Calculated properties

With r2SCAN+rVV10, we obtain for Pb6S5 (C2/m) a volume of 27.2 A^3/atom. With r²SCAN, we obtain for delafossite AgAlO2 (R-3m, no. 166) a volume of 11.0 A^3/atom. In the lab, AgAlO2 (P63/mmc) shows a volume of 11.09 Å³/atom (diffraction). Calculations on chalcopyrite ZnGeP2 (I-42d, no. 122) with r2SCANh yield a volume of 19.9 A^3/atom. Experimentally, it has a volume of 20.05 Å³/atom (diffraction). With r²SCAN, we obtain for Ta2MoB2 (P4/mbm, no. 127) a volume of 12.1 A^3/atom. With r²SCAN, we obtain for HgCd5O6 (C2/m) a volume of 13.2 A^3/atom. With r²SCAN, we obtain for Sc2W3O12 (Pbcn, no. 60) a volume of 18.4 A^3/atom. Experiment gives Sc2W3O12 (Pbcn) a volume of 18.17 Å³/atom (250 K, diffraction). Calculations on TaFe4Ir (F-43m, no. 216) with r²SCAN yield a volume of 12.9 A^3/atom. Calculations on anti-bixbyite Ca3N2 with r²SCAN yield a volume of 18.5 A^3/atom. With r2SCAN+U, we obtain for Cu2NiSiO5 (C2/c) a volume of 10.5 A^3/atom. Calculations on Zr4N (P2/m) with r²SCAN yield a volume of 19.4 A^3/atom. Calculations on AuIrTe4 (P2/m) with r2SCAN+rVV10 yield a volume of 26.6 A^3/atom. With r²SCAN, we obtain for CaCu2Si (P21/c, no. 14) a volume of 16.6 A^3/atom. With r2SCAN+rVV10, we obtain for CdBiAs (R3m) a volume of 26.0 A^3/atom. With r2SCAN+U, we obtain for TaO2F (C2/c, no. 15) a volume of 14.6 A^3/atom. With r²SCAN, we obtain for ScSnH (Pnma) a volume of 17.1 A^3/atom. With r²SCAN, we obtain for Ta3Nb2B6 (Cmmm) a volume of 10.7 A^3/atom.